Relaxed structures from a DFT study of Ba on Si's site in ZrSiO4 (I41/amd)

They can include metastable forms and reference structures, such as a clean host or a free molecule. Learned potentials proposed many of the starting structures, and made any amorphous part.

A periodic cell (BaO168Si41Zr42, charge +3, atomic moments summing to 0.9 μB), relaxed in r2SCAN:
252
Lattice="-13.2452 0 5.988 -6.6226 -13.2452 0 3.3113 3.3113 14.9701" pbc="T T T"
O -4.557 -8.314 0.315
Si -3.31 -4.959 0.744
O -10.146 -12.807 1.811
O -3.324 -6.191 1.808
O -3.309 -3.75 1.826
O -7.629 -12.71 2.056
Ba -5.88 -10.899 2.241
Si -6.618 -4.886 2.256
Zr -3.343 -1.662 2.256
O -7.836 -8.251 2.626
O -5.425 -8.312 2.618
O -1.215 -1.794 2.705
O -5.414 -1.647 2.678
O -7.934 -12.042 3.178
O -12.088 -11.56 3.337
O -5.399 -4.95 3.319
O -7.834 -4.946 3.325
Zr -10.068 -11.606 3.716
Si -6.644 -8.272 3.725
Zr -3.308 -4.962 3.745
Zr -9.93 -4.963 3.751
Si -6.629 -1.642 3.754
O -9.909 -9.517 4.138
O -3.326 -7.085 4.148
O -9.922 -7.071 4.155
O -9.942 -2.857 4.187
O -3.326 -2.88 4.17
O -3.319 -0.446 4.157
O -6.605 -9.646 4.628
O -13.258 -9.511 4.814
O -13.238 -7.081 4.813
O -6.608 -7.105 4.829
O -6.622 -2.866 4.821
O -6.625 -0.421 4.825
O -0.042 -0.469 4.878
Si -9.913 -8.297 5.22
Zr -13.237 -5.009 5.221
Zr -6.62 -4.956 5.236
Si -3.304 -1.661 5.243
Zr -13.263 -11.592 5.256
Si -9.949 -1.641 5.263
Zr -6.558 -11.665 5.429
O -15.392 -11.582 5.639
O -8.678 -11.589 5.58
O -2.087 -4.963 5.646
O -11.141 -11.588 5.658
O -11.153 -4.974 5.668
O -8.711 -4.969 5.661
O -4.53 -4.972 5.651
O -17.938 -11.595 5.866
O -15.352 -8.304 6.316
O -11.132 -8.302 6.295
O -8.679 -8.309 6.28
O -4.545 -8.313 6.303
O -2.076 -1.673 6.307
O -11.17 -1.642 6.349
O -8.724 -1.644 6.331
O -4.523 -1.641 6.313
Si -9.88 -11.584 6.696
Zr -13.226 -8.3 6.721
Si -9.93 -4.973 6.736
Si -3.306 -4.959 6.719
Zr -6.612 -1.658 6.74
Si -16.545 -11.625 6.752
Zr -6.616 -8.256 6.766
Zr -13.252 -1.829 6.792
O -6.624 -3.748 7.145
O -13.228 -10.382 7.155
O -6.59 -10.375 7.184
O -13.245 -6.228 7.153
O -6.625 -6.187 7.153
O -13.223 -3.809 7.166
O -6.605 0.44 7.156
O 0.039 0.434 7.231
O -9.863 -10.369 7.774
O -9.918 -6.198 7.798
O -3.307 -6.182 7.781
O -9.944 -3.75 7.809
O -3.305 -3.736 7.79
O -3.233 0.446 7.771
O -16.56 -10.403 7.853
O -9.901 0.43 7.851
Si -13.15 -11.596 8.228
Zr -9.923 -8.283 8.219
Zr -3.296 -8.266 8.215
Zr -16.509 -8.244 8.227
Si -13.24 -5.036 8.246
Si -6.626 -4.96 8.223
Zr -3.295 -1.635 8.223
Zr -9.906 -1.674 8.254
Si 0.061 1.671 8.294
O -12.016 -8.302 8.643
O -7.827 -8.276 8.646
O -14.455 -8.308 8.659
O -5.394 -8.27 8.659
O -1.197 -1.656 8.663
O -12.05 -1.57 8.655
O -7.826 -1.649 8.66
O -5.389 -1.633 8.651
O -14.35 -11.592 9.324
O -11.935 -11.589 9.289
O -14.466 -5 9.299
O -12.019 -5.002 9.303
O -7.844 -4.955 9.296
O -5.404 -4.961 9.282
O -1.164 1.674 9.337
O 1.282 1.678 9.349
O -18.421 -11.994 9.694
Zr -9.862 -11.576 9.713
Si -13.226 -8.302 9.727
Si -6.616 -8.27 9.732
Zr -9.928 -4.979 9.732
Zr -3.309 -4.921 9.682
Si -6.601 -1.638 9.732
Si 0.019 -1.645 9.743
Si -13.239 -1.677 9.769
Zr -16.298 -11.634 9.867
O -9.921 -9.493 10.138
O -9.938 -7.06 10.14
O -3.294 -7.014 10.122
O -3.301 -2.834 10.133
O -3.285 -0.401 10.135
O -16.581 -9.535 10.158
O -9.953 -2.878 10.158
O -9.842 -0.452 10.2
O -13.224 -9.519 10.803
O -6.618 -9.485 10.811
O -13.239 -7.079 10.792
O -6.631 -7.046 10.795
O -13.183 -2.903 10.817
O -6.611 -2.857 10.798
O -6.601 -0.418 10.807
O 0.033 -0.422 10.814
Si -16.568 -8.299 11.22
Si -9.945 -8.275 11.212
Si -3.303 -8.239 11.161
Zr -13.233 -4.994 11.229
Zr -6.624 -4.947 11.204
Si -3.296 -1.616 11.21
Si -9.912 -1.682 11.258
Zr -6.505 1.653 11.264
Zr 0.043 1.664 11.266
O -11.148 -4.97 11.649
O -8.711 -4.961 11.646
O -4.536 -4.873 11.59
O -2.082 -4.874 11.593
O -15.246 -11.597 11.718
O -4.47 1.687 11.653
O -2.04 1.682 11.659
O 2.122 1.738 11.729
O -17.705 -11.591 11.799
O -4.537 -8.244 12.23
O -15.342 -8.292 12.282
O -11.157 -8.279 12.291
O -8.725 -8.266 12.284
O -8.694 -1.68 12.326
O -11.138 -1.637 12.32
O -4.514 -1.603 12.287
O -2.078 -1.605 12.287
Si -3.31 -4.855 12.634
Zr -13.243 -8.286 12.718
Zr -6.675 -8.27 12.702
Si -9.929 -4.957 12.72
Zr 0.009 -1.653 12.729
Zr -6.607 -1.649 12.73
Si -3.255 1.706 12.725
Zr -13.229 -1.705 12.762
Si -9.836 1.649 12.817
O -13.237 -6.199 13.138
O -6.588 -6.182 13.137
O -13.232 -3.765 13.147
O -6.641 -3.736 13.128
O -13.207 -10.37 13.168
O -6.624 -10.358 13.168
O -6.575 0.443 13.171
O 0.046 0.443 13.17
O -3.303 -6.105 13.649
O -3.307 -3.656 13.741
O -9.897 -10.329 13.8
O -9.931 -6.175 13.792
O -9.928 -3.742 13.799
O -3.286 0.49 13.796
O -16.467 -10.362 13.852
O -9.84 0.43 13.87
Zr -3.385 -8.174 13.996
Zr -9.944 -8.249 14.213
Si -13.236 -4.985 14.216
Si -6.639 -4.953 14.195
Zr -9.908 -1.655 14.249
Zr -3.302 -1.548 14.194
Si -6.593 1.66 14.248
Si 0.018 1.664 14.239
O -5.403 -8.37 14.623
O -14.459 -8.273 14.634
O -12.023 -8.27 14.643
O -7.845 -8.217 14.615
O -1.216 -1.639 14.64
O -12.005 -1.66 14.661
O -7.82 -1.648 14.66
O -5.38 -1.643 14.651
O -14.457 -4.968 15.277
O -12.021 -4.971 15.292
O -7.838 -4.982 15.29
O -5.406 -4.891 15.251
O -1.208 1.638 15.3
O -7.807 1.658 15.335
O -5.376 1.671 15.316
O 1.234 1.684 15.332
Zr -3.347 -4.73 15.596
Si -13.244 -8.273 15.708
Si -6.642 -8.296 15.699
Zr -9.936 -4.955 15.711
Si -6.6 -1.643 15.728
Zr -3.303 1.705 15.726
O -3.695 -6.875 15.765
Zr -9.886 1.667 15.783
O -16.538 -9.473 16.126
O -9.943 -9.472 16.145
O -9.947 -7.039 16.142
O -3.297 -2.78 16.133
O -3.31 -0.369 16.149
O -9.918 -2.87 16.152
O -9.923 -0.419 16.192
O -13.243 -9.484 16.797
O -13.251 -7.055 16.784
O -6.551 -7.08 16.782
O -13.231 -2.864 16.803
O -6.606 -2.868 16.797
O -6.608 -0.428 16.81
Si -9.974 -8.255 17.205
Zr -13.242 -4.951 17.198
Zr -6.63 -4.956 17.199
Si -9.924 -1.656 17.231
Zr -6.61 1.659 17.24
O -11.157 -4.97 17.64
O -8.71 -4.985 17.639
O -8.702 1.729 17.716
O -4.54 1.691 17.663
O -15.348 -8.257 18.26
O -11.183 -8.268 18.285
O -11.141 -1.669 18.308
O -8.707 -1.665 18.306
Zr -13.232 -8.274 18.669
Si -9.935 -4.984 18.704
Si -9.915 1.722 18.802
O -13.287 -6.208 19.136
O -13.25 -3.755 19.145
O -6.653 2.911 19.178
O -9.925 0.453 19.827
O -9.93 2.92 19.948
Si -13.259 -4.984 20.203
O -12.013 -1.657 20.645

A periodic cell (BaO64Si15Zr16, charge +3, atomic moments summing to 0.9 μB), relaxed in r2SCAN with forces of up to 0.20 eV/Å left:
96
Lattice="6.6226 -6.6226 5.988 6.6226 6.6226 5.988 -6.6226 -6.6226 5.988" pbc="T T T"
O 1.239 -1.639 2.658
O -1.214 -1.531 2.68
Si 0.025 -1.618 3.726
Zr 3.242 1.633 3.78
O 3.374 -2.899 4.197
O 3.352 -0.449 4.185
O -0.001 -2.866 4.777
O 0.07 -0.447 4.846
Zr -0.015 -4.962 5.238
Si 3.357 -1.666 5.255
O -4.539 -5.02 5.626
O 2.082 -5.012 5.647
O -2.116 -4.971 5.689
O 4.578 -4.995 5.683
O 4.604 1.655 5.704
O 2.224 1.64 5.799
O 2.125 -1.666 6.315
O 4.568 -1.625 6.353
Si -3.36 -4.991 6.745
Si 3.297 -4.996 6.678
Zr -0.003 -1.703 6.671
Zr 6.639 5.008 6.69
Si 3.45 1.657 6.826
O 6.726 -6.204 6.911
Zr 6.643 -1.305 6.865
O -0.089 -6.222 7.132
O -0.044 -3.785 7.115
O 6.67 0.621 7.188
O 6.623 2.975 7.177
O -3.348 -6.207 7.81
O 3.383 -6.159 7.819
O -3.444 -3.754 7.79
O 3.319 -3.778 7.782
O 3.452 0.428 7.867
O 3.407 2.877 7.877
Zr -3.322 -8.264 8.233
Zr 3.328 -8.306 8.239
Si -0.181 -5 8.171
Ba 5.996 -4.347 8.23
Zr 3.264 -1.618 8.231
Si 6.649 1.824 8.289
O 1.22 -8.209 8.645
O -1.235 -1.782 8.578
O 1.213 -1.769 8.594
O 7.811 -1.713 8.649
O -1.219 -8.279 8.654
O 5.428 -1.68 8.679
O -1.333 -4.968 9.281
O 1.025 -5.041 9.268
O 5.434 1.701 9.345
O 7.873 1.717 9.323
O 7.845 -5.051 9.553
Zr 2.952 -5 9.608
Si -0.018 -1.805 9.631
Si 0.003 -8.21 9.689
Zr 9.949 1.646 9.721
Si 6.643 -1.647 9.787
Zr 3.351 1.643 9.779
O 3.178 -7.06 10.116
O 3.286 -2.928 10.111
O 3.322 -0.483 10.15
O 9.941 -0.451 10.129
O 3.257 -9.497 10.178
O 9.92 -2.89 10.159
O 0.032 -9.701 10.527
O 4.885 -5.132 10.507
O 0.017 -2.964 10.748
O -0.044 -0.585 10.668
O 6.633 -2.924 10.783
O 6.65 -0.431 10.815
O -0.02 -7.108 10.853
Zr 0.055 -11.866 11.05
Si 3.26 -8.25 11.219
Zr -0.058 -4.925 11.221
Si 3.321 -1.714 11.21
Si 9.936 -1.662 11.22
Zr 6.879 -5.021 11.392
O 2.128 -4.981 11.602
O 4.697 -4.664 11.892
O 0.064 -9.865 11.971
O 2.065 -8.179 12.321
O 4.509 -8.244 12.256
O 2.096 -1.704 12.27
O 4.542 -1.709 12.284
O 8.724 -1.653 12.308
O 11.162 -1.659 12.288
Zr 6.625 -1.676 12.729
Si 3.249 -4.953 12.755
O 6.67 -6.246 13.158
O 6.775 -3.754 13.229
O 3.288 -6.195 13.77
O 3.283 -3.749 13.815
Zr 3.329 -8.305 14.199
Si 6.669 -5.026 14.218
O 5.408 -5.068 15.226
O 7.903 -5.137 15.254

A periodic cell (BaO168Si41Zr42, charge +3, atomic moments summing to 0.8 μB), relaxed in r2SCAN with forces of up to 0.11 eV/Å left:
252
Lattice="-13.2452 0 5.988 -6.6226 -13.2452 0 3.3113 3.3113 14.9701" pbc="T T T"
O -4.551 -8.143 0.339
Si -3.315 -4.981 0.746
O -6.563 -12.863 0.986
O -9.902 -12.78 1.847
O -3.329 -6.188 1.835
O -3.295 -3.749 1.808
Ba -7.197 -10.886 2.286
Si -6.619 -4.759 2.293
Zr -3.303 -1.695 2.251
O -5.449 -8.306 2.654
O -7.829 -8.243 2.687
O -5.398 -1.603 2.662
O -1.208 -1.565 2.682
O -12.233 -11.565 3.299
O -7.838 -4.88 3.338
O -5.393 -4.867 3.331
Zr -10.305 -11.622 3.64
Si -6.614 -1.615 3.743
Si -6.613 -8.225 3.804
Zr -9.937 -4.951 3.755
Zr -3.301 -4.975 3.751
O -9.961 -9.532 4.129
O -3.441 -0.44 4.149
O -9.936 -7.082 4.152
O -3.351 -7.073 4.154
O -9.925 -2.877 4.17
O -3.284 -2.871 4.152
O -8.341 -11.74 4.485
O -13.267 -9.54 4.808
O -6.636 -9.512 4.784
O -13.254 -7.112 4.811
O -6.596 -7.013 4.837
O -6.61 -2.834 4.818
O -6.626 -0.397 4.816
O 0.077 -0.465 4.877
Si -9.936 -8.311 5.222
Zr -13.247 -5.053 5.24
Si -9.926 -1.654 5.235
Si -3.327 -1.653 5.23
Zr -13.378 -11.597 5.287
Zr -6.62 -4.918 5.265
Zr -6.323 -11.639 5.398
O -11.122 -11.606 5.621
O -17.862 -11.704 5.659
O -15.42 -11.583 5.685
O -11.157 -4.986 5.664
O -8.716 -4.97 5.663
O -4.53 -4.96 5.662
O -2.093 -4.979 5.652
O -8.537 -11.293 5.871
O -15.356 -8.321 6.314
O -11.156 -8.311 6.294
O -8.709 -8.294 6.287
O -4.541 -8.307 6.306
O -11.155 -1.665 6.3
O -4.532 -1.678 6.317
O -8.712 -1.639 6.313
O -2.09 -1.616 6.282
Zr -13.246 -8.309 6.73
Si -9.935 -4.969 6.734
Si -3.307 -4.972 6.728
Zr -13.216 -1.791 6.719
Zr -6.621 -1.654 6.746
Si -16.649 -11.618 6.753
Si -9.982 -11.575 6.756
Zr -6.626 -8.268 6.767
O -13.243 -10.393 7.15
O -6.474 -10.354 7.223
O -13.248 -6.236 7.161
O -6.625 -6.182 7.168
O -13.264 -3.81 7.174
O -6.626 -3.745 7.162
O -6.631 0.439 7.153
O 0.084 0.422 7.218
O -16.714 -10.369 7.782
O -9.942 -10.364 7.806
O -9.931 -6.192 7.801
O -3.316 -6.189 7.8
O -3.297 -3.751 7.8
O -9.941 -3.749 7.804
O -9.965 0.422 7.827
O -3.288 0.431 7.769
Si -13.244 -11.6 8.245
Zr -16.526 -8.291 8.234
Zr -9.943 -8.26 8.223
Zr -3.315 -8.291 8.204
Si -13.248 -5.027 8.245
Si -6.626 -4.965 8.24
Zr -9.921 -1.66 8.247
Zr -3.301 -1.666 8.217
Si 0.059 1.658 8.276
O -12.029 -8.295 8.641
O -7.846 -8.28 8.643
O -12.027 -1.674 8.636
O -1.211 -1.662 8.643
O -14.464 -8.304 8.652
O -5.405 -8.25 8.662
O -7.83 -1.664 8.658
O -5.391 -1.651 8.652
O -14.461 -11.581 9.294
O -11.997 -11.605 9.282
O -14.47 -5.007 9.306
O -12.024 -5.002 9.302
O -7.845 -4.963 9.308
O -5.405 -4.962 9.308
O 1.265 1.637 9.346
O -1.196 1.661 9.295
O -18.613 -11.663 9.561
Zr -9.905 -11.585 9.732
Si -13.239 -8.291 9.725
Si -6.632 -8.277 9.723
Zr -9.938 -4.967 9.724
Zr -3.314 -4.967 9.698
Si -6.607 -1.659 9.729
Si 0.004 -1.666 9.725
Si -13.221 -1.638 9.74
Zr -16.591 -11.62 9.764
O -16.556 -9.508 10.143
O -9.935 -9.495 10.14
O -9.943 -7.058 10.138
O -3.334 -7.06 10.144
O -3.308 -2.877 10.147
O -3.291 -0.43 10.136
O -9.932 -2.889 10.159
O -9.907 -0.461 10.17
O -13.227 -9.506 10.796
O -6.647 -9.504 10.786
O -13.248 -7.068 10.791
O -6.637 -7.062 10.806
O -13.249 -2.889 10.78
O -6.607 -2.879 10.803
O -6.598 -0.443 10.803
O -0.001 -0.448 10.803
Si -3.357 -8.321 11.144
Si -16.567 -8.292 11.217
Si -9.949 -8.274 11.208
Zr -13.242 -4.977 11.223
Zr -6.638 -4.957 11.224
Si -9.917 -1.677 11.241
Si -3.3 -1.648 11.207
Zr -6.574 1.65 11.209
Zr 0.03 1.639 11.226
O -11.15 -4.967 11.645
O -4.54 -4.946 11.649
O -2.097 -4.939 11.65
O -4.49 1.674 11.633
O -2.057 1.679 11.638
O -15.223 -11.616 11.663
O -8.704 -4.978 11.652
O -17.607 -11.612 11.774
O -4.571 -8.39 12.226
O -15.345 -8.278 12.281
O -11.158 -8.269 12.293
O -8.726 -8.266 12.281
O -11.129 -1.673 12.323
O -8.693 -1.679 12.306
O -2.09 -1.651 12.298
O -4.508 -1.645 12.298
Zr -13.26 -8.285 12.709
Zr -6.668 -8.288 12.674
Si -9.93 -4.966 12.712
Si -3.319 -4.882 12.682
Zr -13.23 -1.685 12.727
Zr -6.616 -1.652 12.722
Zr 0.012 -1.664 12.716
Si -3.275 1.704 12.702
Si -9.743 1.634 12.79
O -13.205 -10.367 13.145
O -6.581 -10.365 13.142
O -13.249 -6.194 13.137
O -13.253 -3.759 13.138
O -6.604 -3.76 13.148
O -6.568 -6.215 13.184
O -6.562 0.429 13.151
O 0.01 0.431 13.16
O -3.386 -6.366 13.542
O -16.435 -10.381 13.821
O -9.905 -10.329 13.778
O -9.925 -6.185 13.785
O -9.921 -3.759 13.796
O -3.31 -3.768 13.836
O -9.816 0.411 13.842
O -3.273 0.488 13.777
Zr -3.316 -8.541 13.999
Zr -9.979 -8.252 14.192
Si -13.254 -4.978 14.211
Si -6.591 -4.968 14.23
Zr -9.917 -1.678 14.232
Zr -3.301 -1.528 14.178
Si -6.576 1.657 14.213
Si 0.029 1.661 14.218
O -14.486 -8.271 14.627
O -12.048 -8.26 14.64
O -7.846 -8.292 14.625
O -7.814 -1.673 14.647
O -1.231 -1.651 14.648
O -5.367 -1.648 14.649
O -5.33 -8.342 14.716
O -12.011 -1.686 14.655
O -3.247 -6.555 14.986
O -14.471 -4.974 15.288
O -12.034 -4.97 15.285
O -7.821 -4.982 15.302
O -5.374 -4.914 15.323
O -7.79 1.644 15.292
O -5.361 1.671 15.289
O -1.185 1.703 15.299
O 1.254 1.661 15.294
Si -13.277 -8.273 15.705
Si -6.639 -8.302 15.673
Zr -9.953 -4.963 15.69
Si -6.596 -1.641 15.714
Zr -9.884 1.613 15.719
Zr -3.293 1.736 15.707
Zr -3.29 -4.569 15.826
O -16.585 -9.535 16.086
O -10.01 -9.458 16.127
O -10.014 -7.036 16.122
O -9.921 -2.913 16.145
O -9.919 -0.481 16.148
O -3.302 -0.295 16.142
O -3.31 -2.652 16.166
O -13.261 -9.498 16.771
O -13.295 -7.06 16.79
O -6.597 -7.08 16.774
O -13.258 -2.885 16.789
O -6.592 -2.862 16.796
O -6.596 -0.433 16.794
Si -10.125 -8.244 17.177
Zr -13.25 -4.967 17.207
Zr -6.686 -4.905 17.212
Si -9.926 -1.697 17.218
Zr -6.593 1.656 17.2
O -11.177 -5.005 17.639
O -8.736 -5.005 17.633
O -11.138 1.549 17.627
O -8.689 1.564 17.61
O -4.523 1.701 17.649
O -15.375 -8.385 18.201
O -11.287 -8.26 18.29
O -11.148 -1.704 18.286
O -8.704 -1.711 18.286
Zr -13.315 -8.29 18.695
Si -9.96 -5.011 18.704
Si -9.911 1.488 18.664
O -13.234 -3.757 19.124
O -6.639 2.873 19.126
O -13.351 -6.203 19.173
O -9.923 2.713 19.712
O -9.908 0.318 19.779
Si -13.273 -4.957 20.216
O -12.031 -1.691 20.632

A periodic cell (BaO64Si15Zr16, charge -2), relaxed in r2SCAN with forces of up to 0.37 eV/Å left:
96
Lattice="6.6226 -6.6226 5.988 6.6226 6.6226 5.988 -6.6226 -6.6226 5.988" pbc="T T T"
O 1.206 -1.618 2.647
O -1.249 -1.611 2.736
Si 0.019 -1.651 3.746
Zr 3.134 1.654 3.775
O 3.3 -2.867 4.181
O 3.328 -0.44 4.192
O 0.012 -2.924 4.773
O 0.226 -0.557 4.926
Zr -0.003 -4.979 5.231
Si 3.339 -1.662 5.25
O -4.424 -5.15 5.545
O -2.055 -4.983 5.696
O 2.082 -4.999 5.658
O 4.538 -4.883 5.726
O 4.52 1.666 5.674
O 2.081 1.643 5.8
O 2.145 -1.69 6.35
O 4.566 -1.697 6.307
Zr 6.709 -1.609 6.545
O 7.261 -3.509 6.622
Si -3.323 -4.982 6.726
Si 3.266 -4.986 6.75
Zr 0.037 -1.704 6.725
Zr 6.624 5.118 6.69
Si 3.339 1.656 6.776
O 6.674 -6.194 6.907
O 0.014 -6.194 7.146
O 0.025 -3.774 7.147
O 6.616 0.465 7.142
O 6.603 2.907 7.176
O -3.356 -3.72 7.739
O -3.367 -6.177 7.815
O 3.328 -6.213 7.795
O 3.258 -3.768 7.83
O 3.374 0.418 7.823
O 3.363 2.874 7.846
Zr 3.307 -8.283 8.227
Zr -3.352 -8.241 8.231
Si -0.029 -4.986 8.24
Ba 5.851 -4.314 8.237
Zr 3.318 -1.666 8.226
Si 6.633 1.676 8.219
O 1.193 -8.258 8.566
O -1.261 -8.152 8.559
O -1.22 -1.73 8.605
O 1.234 -1.706 8.634
O 5.442 -1.669 8.601
O 7.882 -1.643 8.678
O -1.261 -4.952 9.281
O 1.186 -4.979 9.32
O 5.419 1.635 9.31
O 7.841 1.62 9.312
O 7.827 -5.001 9.543
Si -0.041 -8.204 9.612
Si -0.006 -1.691 9.678
Si 6.642 -1.638 9.706
Zr 3.352 1.62 9.727
Zr 9.945 1.669 9.772
O 5.146 -5.678 9.929
Zr 3.249 -5.056 9.941
O 3.085 -7.149 10.119
O 3.35 -2.908 10.137
O 9.944 -2.87 10.14
O 3.36 -0.488 10.114
O 3.292 -9.551 10.201
O 9.981 -0.429 10.179
O -0.149 -9.455 10.573
O 0.015 -7.013 10.723
O 6.54 -2.9 10.736
O -0.014 -0.433 10.655
O -0.004 -2.875 10.78
O 6.613 -0.444 10.793
Zr 0.107 -11.57 11.175
Si 3.324 -8.296 11.221
Zr -0.07 -4.916 11.222
Si 3.322 -1.688 11.207
Si 9.946 -1.667 11.222
Zr 6.591 -5.079 11.277
O 2.037 -5.001 11.729
O 4.466 -4.72 11.882
O 4.587 -8.25 12.229
O 2.178 -8.093 12.331
O 2.093 -1.681 12.256
O 4.517 -1.655 12.29
O 8.704 -1.682 12.261
O 11.146 -1.676 12.308
Zr 6.604 -1.675 12.675
Si 3.228 -4.911 12.843
O 6.587 -6.219 13.19
O 6.626 -3.734 13.166
O 3.31 -6.16 13.868
O 3.143 -3.708 13.909
Zr 3.317 -8.274 14.217
Si 6.609 -4.961 14.22
O 7.871 -4.97 15.242
O 5.384 -4.952 15.278

A periodic cell (BaO64Si15Zr16, charge +4), relaxed in HSE06 with forces of up to 0.31 eV/Å left:
96
Lattice="6.6226 -6.6226 5.988 6.6226 6.6226 5.988 -6.6226 -6.6226 5.988" pbc="T T T"
O 1.168 -1.596 2.584
O -1.231 -1.24 2.86
O 1.397 1.307 3.635
Si 0.167 -1.613 3.837
Zr 3.522 1.618 3.841
O 3.315 -2.887 4.135
O 3.32 -0.463 4.167
O -0.031 -2.903 4.736
O 0.179 -0.476 4.96
Zr 0.016 -4.981 5.22
Si 3.308 -1.686 5.231
O 4.56 -5.089 5.624
O -2.162 -4.963 5.629
O 2.111 -4.939 5.633
O 4.616 1.649 5.687
O 2.157 1.678 5.755
O -4.722 -4.984 5.863
O 2.113 -1.734 6.338
O 4.542 -1.61 6.274
Zr 6.598 -1.441 6.62
Zr 6.682 4.829 6.634
Si -3.325 -4.999 6.742
Si 3.333 -4.998 6.708
O 6.249 -3.592 6.788
Zr 0.014 -1.676 6.784
Si 3.393 1.662 6.775
O 0.007 -6.165 7.107
O -0.004 -3.744 7.109
O 6.684 0.522 7.115
O 6.589 2.922 7.197
O -3.303 -6.202 7.824
O 3.21 -6.207 7.791
O 3.437 -3.796 7.805
O 3.382 0.443 7.838
O 3.423 2.887 7.838
O -3.372 -3.792 7.86
Zr -3.284 -8.296 8.209
Zr 3.166 -8.281 8.226
Si 0.033 -4.953 8.179
Ba 7.269 -4.341 8.199
Zr 3.328 -1.671 8.21
Si 6.64 1.677 8.246
O 5.699 -6.495 8.427
O -1.236 -8.182 8.576
O 1.167 -8.218 8.568
O 7.824 -1.748 8.587
O 5.425 -1.608 8.582
O -1.197 -1.608 8.674
O 1.226 -1.604 8.668
O -1.149 -4.942 9.289
O 1.226 -4.923 9.274
O 5.432 1.621 9.315
O 7.85 1.648 9.306
O 5.334 -5.569 9.36
Si -0.036 -8.176 9.646
Zr 3.23 -4.99 9.706
Si 6.609 -1.668 9.683
Si 0.02 -1.572 9.743
Zr 3.37 1.639 9.698
Zr 9.908 1.634 9.708
O 3.322 -9.495 10.12
O 3.338 -2.881 10.102
O 9.932 -0.467 10.135
O 3.297 -0.43 10.148
O 3.169 -7.075 10.155
O 9.991 -2.899 10.166
O 6.602 -3.031 10.586
O -0.012 -9.41 10.66
O 0.004 -6.975 10.739
O 0.03 -2.835 10.791
O 6.643 -0.497 10.791
O 0.012 -0.394 10.898
Zr -0.056 -11.458 10.975
Si 3.29 -8.295 11.224
Zr 0.065 -4.923 11.187
Si 3.327 -1.671 11.187
Si 9.972 -1.672 11.236
Zr 6.669 -5.028 11.378
O 4.55 -4.969 11.606
O 2.101 -4.924 11.636
O 2.067 -8.348 12.295
O 4.523 -8.274 12.297
O 2.1 -1.666 12.268
O 4.541 -1.691 12.259
O 8.719 -1.713 12.275
O 11.185 -1.63 12.356
Si 3.338 -4.961 12.699
Zr 6.607 -1.622 12.67
O 6.643 -3.716 13.106
O 6.636 -6.17 13.181
O 3.31 -6.186 13.774
O 3.315 -3.752 13.779
Zr 3.345 -8.261 14.218
Si 6.653 -4.916 14.184
O 5.41 -4.917 15.223
O 7.864 -4.909 15.262

A periodic cell (BaO64Si15Zr16, charge +3, net moment 1 μB), relaxed in HSE06 with forces of up to 0.20 eV/Å left:
96
Lattice="6.6226 -6.6226 5.988 6.6226 6.6226 5.988 -6.6226 -6.6226 5.988" pbc="T T T"
O 1.224 -1.655 2.64
O -1.202 -1.54 2.66
Si 0.023 -1.624 3.729
Zr 3.193 1.633 3.775
O 3.382 -2.909 4.2
O 3.339 -0.466 4.176
O -0.001 -2.873 4.782
O 0.06 -0.466 4.857
Zr -0.012 -4.952 5.251
Si 3.356 -1.672 5.256
O -4.567 -5.071 5.642
O 2.113 -5.006 5.643
O -2.134 -4.971 5.676
O 4.62 -5.044 5.713
O 4.61 1.649 5.708
O 2.232 1.636 5.804
O 2.131 -1.676 6.328
O 4.566 -1.623 6.356
Si -3.368 -4.998 6.744
Si 3.321 -5.007 6.684
Zr -0.007 -1.696 6.669
Zr 6.638 4.908 6.692
Si 3.457 1.655 6.828
O 6.775 -6.19 6.947
Zr 6.645 -1.303 6.858
O -0.09 -6.21 7.13
O -0.056 -3.783 7.115
O 6.667 0.615 7.183
O 6.623 2.945 7.172
O -3.362 -6.208 7.815
O 3.386 -6.164 7.832
O -3.454 -3.758 7.783
O 3.352 -3.79 7.79
O 3.448 0.434 7.878
O 3.422 2.872 7.882
Zr -3.322 -8.262 8.24
Zr 3.325 -8.312 8.243
Si -0.194 -4.995 8.176
Zr 3.263 -1.617 8.23
Ba 6.018 -4.269 8.271
Si 6.649 1.799 8.296
O -1.216 -8.282 8.643
O 1.216 -8.217 8.636
O -1.23 -1.755 8.586
O 1.209 -1.754 8.601
O 7.805 -1.701 8.643
O 5.434 -1.658 8.673
O -1.338 -4.971 9.293
O 1.021 -5.028 9.267
O 7.871 1.706 9.329
O 5.438 1.692 9.352
Zr 2.95 -5.005 9.607
O 7.835 -5.044 9.566
Si -0.018 -1.784 9.644
Si 0.002 -8.209 9.679
Zr 9.943 1.645 9.711
Si 6.644 -1.626 9.788
Zr 3.355 1.639 9.778
O 3.182 -7.071 10.112
O 3.281 -2.922 10.106
O 3.317 -0.486 10.141
O 9.943 -0.449 10.124
O 3.253 -9.501 10.177
O 9.925 -2.88 10.151
O 0.024 -9.687 10.535
O 4.871 -5.12 10.52
O -0.032 -0.579 10.71
O -0.015 -7.109 10.847
O 0.011 -2.953 10.762
O 6.615 -2.896 10.786
O 6.657 -0.419 10.823
Zr 0.052 -11.832 10.989
Si 3.259 -8.257 11.222
Zr -0.072 -4.933 11.2
Si 3.315 -1.711 11.21
Si 9.941 -1.659 11.218
Zr 6.898 -5.021 11.362
O 2.129 -4.985 11.596
O 0.058 -9.867 11.95
O 4.694 -4.672 11.872
O 4.5 -8.253 12.269
O 2.065 -8.18 12.323
O 2.085 -1.692 12.27
O 4.526 -1.698 12.293
O 8.737 -1.65 12.315
O 11.169 -1.646 12.29
Zr 6.62 -1.671 12.721
Si 3.252 -4.951 12.75
O 6.677 -6.239 13.144
O 6.776 -3.749 13.203
O 3.292 -6.187 13.774
O 3.275 -3.751 13.815
Zr 3.331 -8.311 14.201
Si 6.671 -5.015 14.189
O 5.418 -5.059 15.215
O 7.898 -5.113 15.242
